## orthorhombic Ni2ScZr (#38)
DFT-HSE06 results
calculated VBM–CBM gap: 0.00 eV

## monoclinic F4O2OsRb2 (#12), +1.5% shear strain between [010] and [100]
HISS results
calculated VBM–CBM gap: 4.19 eV

## chalcopyrite N2SiZn, at 10 GPa
DFT-r2SCAN results
calculated VBM–CBM gap: 3.81 eV

## orthorhombic Ag2LaNi3 (#65), on the lattice of LaNi3Cu2
DFT-PBEsol results
calculated VBM–CBM gap: 0.00 eV

## NbWSe2Te2 (P3m1)
DFT-HSE06 results
calculated VBM–CBM gap: 0.00 eV

## tetragonal GeMg2P4Sn (#82)
DFT (LDA) results
calculated VBM–CBM gap: 1.37 eV

## orthorhombic Al2AsIn2N2P (#25), -1% biaxial strain in the (100) plane
DFT-HSE06 results
calculated VBM–CBM gap: 0.00 eV

## orthorhombic As3Ga3InSb (#38)
DFT-r2SCAN results
calculated VBM–CBM gap: 0.29 eV

## tetragonal GeTe3 (#123)
DFT-HSE06 results
calculated VBM–CBM gap: 0.00 eV

## tetragonal Al4InSb5 (#82)
HISS+SOC results
calculated VBM–CBM gap: 1.69 eV

## bulk Janus 3R-MoSSe
evGW0@PBEsol results
remark: doubtful: the step to a band edge, which was taken from another method's bands, may not hold here
calculated VBM–CBM gap: 1.28 eV
expt.: MoSSe (P3m1): optical gap 1.68 eV (film, 1 layer, photoluminescence)

## tetragonal BeNaP (#129)
DFT-HSE06 results
calculated VBM–CBM gap: 2.25 eV

## tetragonal Cl2Fe2OS2Sr2 (#139), +2% uniaxial strain along [001], other dimensions held
optB86b-vdW results
calculated VBM–CBM gap: 0.00 eV

## rhombohedral In2Te (#166)
HISS+SOC results
calculated VBM–CBM gap: 0.00 eV

## trigonal LaO3Y (#164), +2% uniaxial strain along [0001]
DD-r2SCANH results
calculated VBM–CBM gap: 6.33 eV

## InGaAl2N4 (I-42m), +1.2% biaxial strain in the (001) plane
GW (G0W0@r2SCAN) results
calculated VBM–CBM gap: 3.27 eV